First-principles data

Formula	Symmetry	Case	Functional	Remark	Result	lab value
tetragonal In<sub>2</sub>SnF<sub>4</sub>	I4/mmm, tetragonal	-	rVV10	-	elastic stiffness coefficient c<sub>13</sub> 18.50 GPa; elastic stiffness coefficient c<sub>33</sub> 32.69 GPa; elastic stiffness coefficient c<sub>44</sub> 17.07 GPa; Poisson's ratio (Voigt–Reuss–Hill average) 0.282	-
Mn2N	P63/mmc	+3.6% biaxial strain in the (0001) plane	HSE12s	-	cell volume per atom 9.3 A^3/atom	-
trigonal Cu<sub>3</sub>CdZn<sub>2</sub>O<sub>6</sub>	P3m1, trigonal	-	AM05+U	-	density of states within about 0.4 eV of the Fermi energy 0.409 states/eV per atom; spin polarisation of the electronic states near the Fermi level -56.84 %	-
MoNi5	P-1	-	LDA (VWN)	-	calculated energy band gap 0.00 eV	-
orthorhombic Ga<sub>2</sub>SeTe<sub>2</sub>	Imm2, orthorhombic	at a pressure of 2 GPa	DFT-HSE06	-	calculated E<sub>g</sub> (direct) 2.009 eV	Ga2SeTe2 (defect zincblende with ordered vacancy planes, F-43m) at ambient pressure: band gap 1.22 eV (optical transmission and reflectance)
orthorhombic ordered Cd<sub>0.25</sub>Zn<sub>0.75</sub>Se<sub>0.25</sub>Te<sub>0.75</sub>	Amm2, orthorhombic	-	DFT-r2SCAN	without LO-TO splitting	top zone-centre optical mode 192 cm-1	-
monoclinic lanthanum aluminum oxide	P2<sub>1</sub>/m, monoclinic	-	PET-OMAD-S (machine-learned potential)	doubtful: it relaxed to a cell whose proportions differ from the given one's by over 8%; without LO-TO splitting	top zone-centre optical mode 699 cm-1	-
monoclinic TeSe<sub>2</sub>	C2, monoclinic	-	vdW-DF	-	lowest optical-branch frequency at the BZ center (negative for an imaginary mode) 90.91 cm-1	-